Simulation summary

With GGA-PBEsol, we obtain for zinc-blende CdSe a mean atomic volume of 28 Å³ per atom. Experiment gives CdSe (P63mc) a volume of 28.05 Å³/atom (diffraction). Calculations on tetragonal Sn2PbCaO6 (space group P4/mmm) with HSE yield a computed minimum direct energy gap of 3.841 eV. Calculations on SnSi2GeS8 (space group P2) with GGA-PBEsol yield a harmonic average of the effective mass of holes over crystal directions of 2.198 mₑ. With GGA-PBE, we obtain for orthorhombic TiZrSi4 (space group F222) (under biaxial strain of +1.6% in the (001) plane) (remark: doubtful) an energy relative to the unstrained structure of 6.585 meV atom⁻¹. With LDA, we obtain for In3Ga2PAs4 (space group Imm2) (+4.5% shear strain between [001] and [010]) an energy relative to the unstrained structure of 6.851 meV atom⁻¹ and a shearing stress (τ) of 1.938 GPa. With CHGNet 0.3.0 (machine-learned potential), we obtain for cubic Rh (space group Fm-3m) (at 5 GPa) a mean atomic volume of 14 Å³ per atom. As measured, Rh (Fm-3m) at ambient pressure has a volume of 13.75 Å³/atom (diffraction). With LDA, we obtain for rock-salt BN a computed minimum direct energy gap of 5.834 eV. Experiment gives BN (hexagonal layered, P63/mmc) a smallest direct gap of 6.36 eV (film, 300 K, photocurrent excitation spectroscopy). Calculations on Co2CuAl (space group P4/mmm) with WC yield a near-Fermi-level density of states (DOS, window half-width ≈ 0.2 eV) of 1.222 states/eV per atom, a Fermi velocity averaged over the Fermi surface of 1.923 10⁵ m/s, a spin polarisation near the Fermi level of -72.78 % and a maximum spin magnetic moment on a single atom of 0.622 Bohr magnetons. Calculations on orthorhombic MoRu11 (space group Pmm2) with MS2 yield a mean atomic volume of 13 Å³ per atom. Calculations on Rb2PbO2 (space group P212121) with LDA yield a computed minimum direct energy gap of 2.410 eV. With GGA-PBEsol, we obtain for monoclinic GaIn3N4 (space group Cm) (under biaxial strain of +1.2% in the (100) plane) a unit-cell parameter a of 12.62 Å, a cell length b of 3.484 Å, a unit cell dimension c of 6.052 Å, a theoretical density of 6.673 g/cc, an average nearest-neighbor distance of 2.058 Å and a shortest Ga–neighbor distance in the first coordination shell of 1.970 Å. With GGA-PBE, we obtain for orthorhombic VWSi2 (space group Pmm2) a mean atomic volume of 14 Å³ per atom. With WC, we obtain for BC8 Sn a near-Fermi-level density of states (DOS, window half-width ≈ 0.2 eV) of 0.312 states/eV per atom. With GGA-PBEsol, we obtain for fluorite-type Sn2Pt (under biaxial strain of -0.8% in the (001) plane) (remark: without LO-TO splitting) an ω_max(Γ) of 148 cm-1. Calculations on tetragonal Co5Fe2 (space group I4/mmm) with EAM (force field) yield a mean atomic volume of 11 Å³ per atom. With GGA-PBE, we obtain for TiCoPtAl (space group Pmmm) (-2.4% biaxial strain in the (001) plane, other dimensions held) a near-Fermi-level density of states (DOS, window half-width ≈ 0.2 eV) of 0.738 states/eV per atom, a Fermi velocity averaged over the Fermi surface of 3.177 10⁵ m/s, a spin polarisation near the Fermi level of 24.59 %, a maximum spin magnetic moment on a single atom of 0.789 Bohr magnetons, an energy relative to the unstrained structure of 23.66 meV atom⁻¹ and a mean biaxial stress (tension positive) of -11.10 GPa. With MACE-MPA-0 (machine-learned potential), we obtain for NbSi2 (space group P6/mmm) a mean atomic volume of 15 Å³ per atom. In the lab, NbSi2 (P6222) shows a volume of 14.60 Å³/atom (diffraction). With GGA-PBEsol, we obtain for orthorhombic TiMgGeO5 (space group Amm2) (remark: doubtful) a harmonic average of the effective mass of holes over crystal directions of 1.081 mₑ. With optB86b-vdW, we obtain for RuFeAl2 (space group P4/mmm) (at 6 GPa) (remark: doubtful) a net magnetization of 0.2 μB/atom. With SevenNet-l3i5+D3(BJ) (machine-learned potential), we obtain for tetragonal GdOBr (space group P4/nmm) (under biaxial strain of -2% in the (001) plane) a lowest zone-center optical phonon frequency (negative if imaginary) of 74.86 cm-1. Calculations on a sheet of ZrSSe with r²SCAN (remark: doubtful) yield an electron affinity χ of 5.1 eV. With LAK, we obtain for rhombohedral AgMg (space group R-3m) a near-Fermi-level density of states (DOS, window half-width ≈ 0.2 eV) of 0.271 states/eV per atom and a Fermi velocity averaged over the Fermi surface of 12.73 10⁵ m/s. With LDA, we obtain for orthorhombic Sn2Ni2Cu3Ag (space group Amm2) (under biaxial strain of -3% in the (010) plane) a near-Fermi-level density of states (DOS, window half-width ≈ 0.2 eV) of 0.446 states/eV per atom. Calculations on tetragonal MnCaS3 (space group I4/m) with GGA-PBE yield a computed band gap of 0.0 eV.